DFT results

We ran r2SCAN with the coupling to phonons on PrPdAl in P-62m and found that its electronic specific heat coefficient γ calculated with r2SCAN is 6.19 mJ/(mol K²).
We ran r2SCAN+rVV10 on SrBiSb in P21/m and found that its spectral width of the hyperbolic region is 0.00 eV, its chroma is 4, its CIELAB lightness is 78, its colour coordinate a* is 2, its CIE b* is 4 and its minimum plasma energy over polarizations is 0.88 eV.
When LiAlSi in F-43m is calculated with HSE06, the volume per atom is 17.2 Å3/atom. In experiments on it, the volume is 17.38 Å³/atom (diffraction).
We ran r2SCAN on xenotime-type ScAsO4 and found that its lattice contribution to the thermal conductivity along a at 300 K (Boltzmann transport, r2SCAN functional) is 9.48 W/(m K), its b-axis κl at T = 300 K obtained by solving the BTE with the r²SCAN functional is 9.48 W/(m K), its c-axis lattice thermal conductivity at 300 K from the Boltzmann transport equation with r2SCAN is 11.77 W/(m K), its Λ at κ_cum/κL = 0.5 (r2SCAN phonon BTE, 300 K) is 26.6 nm, its Tr(κL)/3 of the isotopically pure material at 300 K (BTE, r2SCAN functional) is 10.26 W/(m K) and its four-phonon scattering fraction for heat-carrying modes at 300 K from the Boltzmann transport equation with r2SCAN is 6.8 %.